Computed values

Formula & Symmetry & System & Method & Remark & Result & measured \\
\hline
Ga6PAs5 & P-4m2 & V_Ga^0 center (site 1 of 3), 24-atom simulation cell, with respect to the elemental phases & r2SCAN-L & doubtful: it includes the strain energy of another functional's geometry & energy of formation 3.44 eV & - \\
ilmenite-type CaSnO3 & - & (11-20)-oriented surface, slab thickness = 11.0 Å & r2SCAN & - & electron affinity χ 3.63 eV & - \\
Mo7Ag & C2/m & V_Mo^0 center (site 2 of 4), supercell of 32 atoms & HSE06 & - & mean density of states in a window of roughly ±0.4 eV centred on EF 0.550 states/eV per atom & - \\
LaIrSbO & P4/nmm & (100)-oriented surface, slab thickness = 6.3 Å & HSEsol+SOC & - & electron work function 3.58 eV & - \\
Co7Ge3 & C2/m & - & MACE-MPA-0 (machine-learned potential) & - & softest optical mode frequency at q = 0 (negative if unstable) 68.29 1/cm & - \\
Ni2P2O7 & C2/m & (110)-oriented surface, slab thickness = 9.9 Å & BEEF-vdW & not the ground state & maximum local spin moment 1.654 μ_B & - \\
ScCoTiSi2 & C2/m & (010) surface, 3.9 Å film & HSE03 & - & electron work function 4.14 eV & - \\
La4FeNiO8 & C2/m & - & PBEsol & - & magnetic moment per atom 0.28 μ_B/atom & - \\
Mg4Ga2BiSbN8 & Pm & - & PET-OMAD-S+D3(BJ) (machine-learned potential) & - & vt (polycrystal) 3.384 km s⁻¹; elastic-constant Debye temperature TD 478.6 K & - \\
TiMn2 & Fd-3m & He_i^0 center, supercell of 24 atoms & PBEsol & - & mean density of states in a window of roughly ±0.4 eV centred on EF 1.303 states/eV per atom; net spin magnetic moment per cell 0.000 μ_B; maximum local spin moment 0.000 μ_B & - \\
post-perovskite MgSiO3 & - & Be_Mg center, 1 of 6 replaced & HSE06 & doubtful: it includes the strain energy of another functional's geometry & substitution energy 0.91 eV & - \\
HoCuS2 & Pnma & - & MACE-MPA-0 (machine-learned potential) & not the ground state & cell volume per atom 20.7 Å^3/atom & volume = 20.76 Å³/atom (diffraction) \\
Ti2NbC & - & thin (100)-oriented layer, ~10 Å thick, indexed on the ordered crystal's axes, outermost Ti replaced by Al & PBEsol & - & average nearest-neighbor distance 2.207 Å; thickness between the outermost atoms 8.322 Å; distance from a substituted site to the nearest host atom in the film 2.031 Å & - \\
RbLiZnO2 & I-4m2 & (100)-oriented surface, slab thickness = 3.5 Å & SevenNet-l3i5 (machine-learned potential) & - & specific surface energy 0.41 J/m2 & - \\
Rb4Hg2O & C2/m & - & r2SCAN+D3(BJ)-ATM & - & cell volume per atom 37.5 Å^3/atom & - \\
Ba2ThS6 & P42/nmc & - & r2SCAN & - & cell volume per atom 27.4 Å^3/atom & volume = 26.68 Å³/atom (100 K, diffraction) \\
Nb3SiN & Cmcm & V_N^0 center, supercell of 30 atoms & HSE06 & - & mean density of states in a window of roughly ±0.4 eV centred on EF 0.351 states/eV per atom & - \\
La4Ni4Ge2AsP & Imm2 & - & PBEsol & - & cell volume per atom 19.9 Å^3/atom & - \\
ordered W0.25Mo0.75 & P4/mmm & W_Mo^0 center (next to 4 Mo and 4 W), 32-atom host supercell, Mo-rich regime & SevenNet-l3i5 (machine-learned potential) & - & energy of formation 0.12 eV & - \\
Sr2FeAuO6 & R-3 & (11-20)-oriented surface, slab thickness = 5.6 Å & HSEsol & not the ground state; doubtful: this k-mesh is coarse for a metal & electron affinity χ 5.40 eV & - \\
RuPt5 & P4/mmm & (110)-oriented surface, slab thickness = 7.7 Å & r2SCAN+D3(BJ) & - & specific surface energy 2.76 J/m2 & - \\
K2MnCl6 & Fm-3m & - & PBEsol+DMFT & - & largest long-lived d-shell local moment in the paramagnetic state 3.239 μ_B; maximum short-time (τ = 0) d-shell moment 3.450 μ_B & - \\
zinc-blende ZnS & F-43m & Ni substituting for Zn, 1 in 16 & r2SCAN & doubtful: the run may have ended in a false, metastable or unconverged electronic or spin state & substitution energy 1.88 eV & - \\
La2Pt3HfGe4 & C222 & - & PBEsol & - & mean density of states in a window of roughly ±0.4 eV centred on EF 0.392 states/eV per atom & - \\
Ti2TaNbN4 & I4/mmm & - & r2SCAN & - & mean density of states in a window of roughly ±0.4 eV centred on EF 0.437 states/eV per atom & - \\
CuSn2As3 & Cc & - & r2SCAN & - & cell volume per atom 25.6 Å^3/atom & - \\
CdZn4S3Se2 & I-4m2 & (100)-oriented surface, slab thickness = 3.9 Å & HSE06 & - & valence band maximum below the vacuum level 6.05 eV & - \\
Sc4SbP2S & Cmmm & - & HSE06 & - & mean density of states in a window of roughly ±0.4 eV centred on EF 0.223 states/eV per atom; Hill shear modulus 63.73 GPa; Young's modulus E in the Hill approximation 156.3 GPa; highest zone-center phonon frequency of the computed cell 314.1 1/cm; ΔH_mix relative to Sc4Sb3S (Cmmm) and Sc4P3S (Cmmm) 62.41 meV per atom; Poisson's ratio from the Hill-averaged bulk and shear moduli 0.226 & - \\
InGaAl3P5 & R3m & (11-20)-oriented surface, slab thickness = 7.8 Å & LAK & doubtful: it includes the strain energy of another functional's geometry & specific surface energy 0.91 J/m2 & - \\
AuSn4Sb & C2/c & (001)-oriented surface, slab thickness = 8.8 Å & HSE06 & - & computed VBM–CBM gap 0.00 eV & - \\
V2CdCl6 & C2/m & sheet, 2 layers & rVV10 & not the ground state & magnetic moment per atom 0.67 μ_B/atom & - \\
Ti6MoCo5 & Immm & - & r2SCAN & doubtful & B0 160 GPa & - \\